DFT results

r²SCAN run on Tl4ZrTe4 [P-1] finished: length of lattice vector a = 4.351 angstrom, b = 7.811 angstrom, c-axis lattice parameter = 9.955 angstrom, ρ = 7.528 g/cc, average distance from each atom to its closest neighbor = 3.042 angstrom, mean bond length at the Tl site for 4-fold coordination = 3.323 angstrom
rVV10 run on TiPt₄Se₅Te₅ [P3m1] finished: length of lattice vector a = 3.945 angstrom, c-axis lattice parameter = 27.45 angstrom
HSE run on CaC₂-III [C2/m], point defect Ge_C (4-fold site), 1-in-48 replacement finished: length of lattice vector a = 7.262 angstrom, b = 3.845 angstrom, c-axis lattice parameter = 7.415 angstrom, mean shortest interatomic distance from the doping site = 1.734 angstrom, ΔV/V (per-atom volumes) = 1.364 %
r²SCAN run on Cr₂TiO₄ [C2/c], substitutional vanadium impurity at the titanium site, 1-in-4 replacement finished: length of lattice vector a = 8.070 angstrom, b = 8.012 angstrom, c-axis lattice parameter = 6.714 angstrom, ⟨dNN⟩ (dopant site, 4-fold coordination) = 1.803 angstrom, ΔV/V (per-atom volumes) = -0.752 %
r²SCAN run on MgCdS2 [Pmmn], As substituting for S (next to 4 Cd and 2 Mg), 1 in 16 finished: length of lattice vector a = 3.795 angstrom, b = 5.337 angstrom, c-axis lattice parameter = 7.595 angstrom, ⟨dNN⟩ (dopant site, 6-fold coordination) = 2.721 angstrom, ΔV/V (per-atom volumes) = 1.008 %
r²SCAN run on In5AlAs6 [C2], Ga substituting for Al, 1 in 4 finished: length of lattice vector a = 6.029 angstrom, b = 18.10 angstrom, c-axis lattice parameter = 6.032 angstrom, ⟨dNN⟩ (dopant site, 4-fold coordination) = 2.483 angstrom, ΔV/V (per-atom volumes) = 0.016 %
r²SCAN run on ScZn₂Ga₂ [I4/mmm], point defect Si_Ga, 1-in-10 replacement finished: length of lattice vector a = 3.940 angstrom, c-axis lattice parameter = 10.78 angstrom, ⟨dNN⟩ (dopant site, 5-fold coordination) = 2.443 angstrom, ΔV/V (per-atom volumes) = -0.540 %
r²SCAN run on Ga₃Al₂BAs₆ [C2], point defect Si_B, Si doping level: 25% finished: length of lattice vector a = 5.572 angstrom, b = 16.63 angstrom, c-axis lattice parameter = 5.572 angstrom, ⟨dNN⟩ (dopant site, 4-fold coordination) = 2.393 angstrom, ΔV/V (per-atom volumes) = 1.997 %
r²SCAN run on AgHg₃SbO₆ [R3̄c] finished: length of lattice vector a = 9.656 angstrom, c-axis lattice parameter = 12.59 angstrom, ρ = 9.091 g/cc, average distance from each atom to its closest neighbor = 2.066 angstrom, mean bond length at the Sb site for 6-fold coordination = 2.003 angstrom; vs experimental value: a = 9.627, c = 12.601 Å (293 K, diffraction)
r²SCAN run on GaSe, point defect Bi_Se in a sheet, 1-in-18 replacement finished: length of lattice vector a = 3.785 angstrom, distance between the outermost atomic planes = 5.322 angstrom, ⟨dNN⟩ (dopant site, 3-fold coordination) = 2.754 angstrom, areal strain based on area per atom = 0.298 %
r²SCAN run on Ag2Sn3Se8 [C2/m] finished: length of lattice vector a = 13.03 angstrom, b = 7.619 angstrom, c-axis lattice parameter = 6.943 angstrom, ρ = 5.871 g/cc, average distance from each atom to its closest neighbor = 2.655 angstrom, lattice parameter β (conventional cell) = 98.90 °
HSE run on Y₂CdZnAs₂O₂ [P4̄m2] finished: length of lattice vector a = 4.014 angstrom, c-axis lattice parameter = 9.021 angstrom, ρ = 6.140 g/cc, average distance from each atom to its closest neighbor = 2.457 angstrom, mean bond length at the Zn site for 8-fold coordination = 2.747 angstrom
r²SCAN run on Hg2GeTe4 [I-4], Al substituting for Hg (site 2 of 2), 1 in 10 finished: length of lattice vector a = 6.210 angstrom, c-axis lattice parameter = 12.14 angstrom, ⟨dNN⟩ (dopant site, 4-fold coordination) = 2.656 angstrom, ΔV/V (per-atom volumes) = -0.424 %
HSE run on BaInTaO₅ [C2/c] finished: length of lattice vector a = 7.298 angstrom, b = 9.777 angstrom, c-axis lattice parameter = 7.736 angstrom, ρ = 6.772 g/cc, average distance from each atom to its closest neighbor = 2.084 angstrom, lattice parameter β (conventional cell) = 114.3 °
r²SCAN run on In₄AlAs₃Sb₂ [R3m] finished: length of lattice vector a = 4.383 angstrom, c-axis lattice parameter = 53.98 angstrom
r²SCAN run on chalcopyrite CuInS₂ [I4̄2d], point defect Tl_In, Tl doping level: 6.25% finished: length of lattice vector a = 5.528 angstrom, c-axis lattice parameter = 11.14 angstrom, ⟨dNN⟩ (dopant site, 4-fold coordination) = 2.579 angstrom, ΔV/V (per-atom volumes) = 0.333 %
r²SCAN run on MgAg₂SiSe₄ [I4̄2m] finished: length of lattice vector a = 5.765 angstrom, c-axis lattice parameter = 12.10 angstrom
r²SCAN run on YCd₂SbO₆ [R3], point defect Sn_Sb, 1-in-4 replacement finished: length of lattice vector a = 5.601 angstrom, c-axis lattice parameter = 14.65 angstrom, ⟨dNN⟩ (dopant site, 6-fold coordination) = 2.067 angstrom, ΔV/V (per-atom volumes) = 0.767 %
GGA-PBEsol run on Pd₃Ni₇ [P6̄m2], point defect Ag_Ni (site 2 of 4), Ag doping level: 14.3% finished: length of lattice vector a = 2.621 angstrom, c-axis lattice parameter = 20.99 angstrom, ⟨dNN⟩ (dopant site, 12-fold coordination) = 2.666 angstrom, ΔV/V (per-atom volumes) = 5.229 %
r²SCAN run on Y₂Hf₂Ir₃ [R3̄m] finished: length of lattice vector a = 4.593 angstrom, c-axis lattice parameter = 24.05 angstrom, ρ = 12.60 g/cc, average distance from each atom to its closest neighbor = 2.818 angstrom, smallest interatomic separation = 2.764 angstrom
r²SCAN run on TaRu3Ge2 [P4/mmm] finished: length of lattice vector a = 3.013 angstrom, c-axis lattice parameter = 9.438 angstrom, ρ = 12.20 g/cc, average distance from each atom to its closest neighbor = 2.614 angstrom, smallest interatomic separation = 2.578 angstrom
r²SCAN run on Sr2PtH6 [Cmce] finished: length of lattice vector a = 13.76 angstrom, b = 5.627 angstrom, c-axis lattice parameter = 5.627 angstrom
r²SCAN run on ordered Sr₀.₂₅Ca₀.₇₅Cu [P3m1], point defect Ni_Cu (site 2 of 4), 1-in-16 replacement finished: length of lattice vector a = 4.156 angstrom, c-axis lattice parameter = 14.78 angstrom, ⟨dNN⟩ (dopant site, 3-fold coordination) = 2.367 angstrom, ΔV/V (per-atom volumes) = -0.470 %
r²SCAN run on tetragonal NaAlH₄ finished: length of lattice vector a = 4.956 angstrom, c-axis lattice parameter = 11.04 angstrom; vs experimental value: a = 5.024, c = 11.353 Å (scheelite type)